crystal & space group & theory & bulk elastic modulus [GPa] & measured \\
\hline
trigonal LiCaPO$_4$ (lithium calcium phosphate) & P31c & DFT-r2SCAN & 46 & - \\
hexagonal RaSn$_3$ & P6$_3$/mmc & DFT-r2SCAN & 31 & - \\
orthorhombic AgAl$_3$Sb$_2$Te$_2$ & Pmc2$_1$ & r²SCAN+rVV10 & 53 & - \\
orthorhombic Lu$_2$O$_3$ (lutetia) & Pbcn & DFT-r2SCAN & 173 & Lu2O3 (Ia-3): bulk modulus 139 GPa (293 K) \\
cubic In$_4$Bi$_3$Sb & P-43m & r²SCAN+rVV10 & 40 & - \\
Li3P & P63/mmc & r²SCAN+rVV10 & 43 & Li3P (hexagonal Na3As-type, P63/mmc): bulk modulus 30 GPa (powder, 300 K, XRD pressure-volume data) \\
cubic Cu$_3$Si (tricopper silicide) & Pm-3m & DFT-PBEsol & 167 & - \\
PKU-5 (Al4B6O15) & - & DFT-r2SCAN & 113 & - \\